Calculated properties

Calculations on Sn4SSe2Te (space group Pmm2, #25) with rev-vdW-DF2 yield a calculated bandgap of 0.00 eV.
Calculations on AgZr4InC2 (space group P-6m2, #187) with HSEsol yield a calculated bandgap of 0.00 eV.
Calculations on gamma-GaSe (space group R3m) (+2.4% uniaxial strain along [1-100], other dimensions held) with GLLB-SC yield a calculated bandgap of 1.52 eV. In the lab, unstrained GaSe (R3m) shows a band gap of 2.01 eV (295 K, photoluminescence peak).
With HSE06, we obtain for Ca2Al2In (space group Immm, #71) a calculated bandgap of 0.00 eV.